Computed values

HfNb3N4 (space group #25) by DFT (PBEsol) => lowest optical phonon at the zone centre (negative if imaginary) 148.2 cm⁻¹, electron-phonon coupling constant λ 0.407, electrons' mean free path at 300 K 5.570 nm
GaAl2As3 (space group #157) by r2SCAN meta-GGA => lowest optical phonon at the zone centre (negative if imaginary) 70.81 cm⁻¹, mean lattice thermal conductivity at 300 K 40.02 W/(m K), lattice thermal conductivity across the c axis at 300 K 40.60 W/(m K), lattice thermal conductivity along the c axis at 300 K 38.86 W/(m K), mean lattice thermal conductivity at 300 K with a single isotope of each element 40.55 W/(m K)
ordered EuS0.25Se0.5Te0.25 (space group #65) by DFT (PBEsol) => lowest optical phonon at the zone centre (negative if imaginary) 61.24 cm⁻¹
InAl2As2Sb (space group #156) by SevenNet-0 (machine-learned potential) => lowest optical phonon at the zone centre (negative if imaginary) 46.09 cm⁻¹
cubic CaSiO3 perovskite (space group Pm-3m), +1% uniaxial strain along [001] by rigid-ion Morse (force field) => lowest optical phonon at the zone centre (negative if imaginary) 231.6 cm⁻¹
Hf2RuCu (space group #225), uniaxial strain ∥ [110]: +1.6% by HSE06 hybrid DFT => lowest optical phonon at the zone centre (negative if imaginary) 110.2 cm⁻¹
Mo3Ni2 (space group #12), constrained to the Fe3Ni2 lattice by r2SCAN meta-GGA => lowest optical phonon at the zone centre (negative if imaginary) 133.3 cm⁻¹
Mg3MoP4 (space group #31), uniaxial strain ∥ [100]: -0.5% by HSE06 hybrid DFT => lowest optical phonon at the zone centre (negative if imaginary) 58.39 cm⁻¹
ordered Sr0.5Ca0.5O (space group #123) by PET-OMat-S (machine-learned potential) => lowest optical phonon at the zone centre (negative if imaginary) 125.9 cm⁻¹
Cr2Mn (space group #63), -1.6% (010) biaxial strain by MEAM (force field) => lowest optical phonon at the zone centre (negative if imaginary) 97.37 cm⁻¹
Zn2PbO4 (space group Fd-3m), on the lattice of Ni2PbO4 by r2SCAN meta-GGA => lowest optical phonon at the zone centre (negative if imaginary) 99.10 cm⁻¹
TiMoSi2C4 (space group #156), at a pressure of 12 GPa by PET-OMat-S (machine-learned potential) => lowest optical phonon at the zone centre (negative if imaginary) 76.18 cm⁻¹
NiCu3Ag2 (space group #164), uniaxial strain ∥ [0001]: +1% by PET-OMAD-S (machine-learned potential) => lowest optical phonon at the zone centre (negative if imaginary) 48.11 cm⁻¹
MgZr3O (space group #221) by MACE-MPA-0 (machine-learned potential) => lowest optical phonon at the zone centre (negative if imaginary) 140.2 cm⁻¹
Mo2Ru3Al2Rh (space group #38) by PET-OMat-S (machine-learned potential) => lowest optical phonon at the zone centre (negative if imaginary) -25.21 cm⁻¹
Ga3Al2BAs6 (space group #156), +0.8% (0001) biaxial strain by DFT (PBEsol) => lowest optical phonon at the zone centre (negative if imaginary) 40.56 cm⁻¹
half-Heusler ZrCoBi, uniaxial strain ∥ [110]: +2% by r2SCAN meta-GGA => lowest optical phonon at the zone centre (negative if imaginary) 170.6 cm⁻¹, mean lattice thermal conductivity at 300 K 16.25 W/(m K), mean lattice thermal conductivity at 300 K with a single isotope of each element 16.59 W/(m K) [experiment: unstrained ZrCoBi (F-43m): thermal conductivity 9 W/(m K) (polycrystal, 295 K, less the electrons' part)]
Ru2CuAl3 (space group #65) by r2SCAN meta-GGA => lowest optical phonon at the zone centre (negative if imaginary) 139.9 cm⁻¹
Rb2AuBr (space group Cmcm), on the lattice of Rb2AuCl by CAM-B3LYP => lowest optical phonon at the zone centre (negative if imaginary) 17.74 cm⁻¹
L21 MnFe2Si, [110], [001] shear strain component = +1.2% by MACE-MPA-0 (machine-learned potential) => lowest optical phonon at the zone centre (negative if imaginary) 194.9 cm⁻¹
ordered In2As0.5P0.5Bi (space group #82), +1.5% (001) biaxial strain by r2SCAN meta-GGA => lowest optical phonon at the zone centre (negative if imaginary) 36.12 cm⁻¹
Co2TiAl (space group #123) by SevenNet-0 (machine-learned potential) => lowest optical phonon at the zone centre (negative if imaginary) 102.4 cm⁻¹
InAsO4 (space group #141) by HSE06 hybrid DFT => lowest optical phonon at the zone centre (negative if imaginary) 86.87 cm⁻¹
Ta2CrIr (space group #123) by MACE-MPA-0 (machine-learned potential) => lowest optical phonon at the zone centre (negative if imaginary) 84.97 cm⁻¹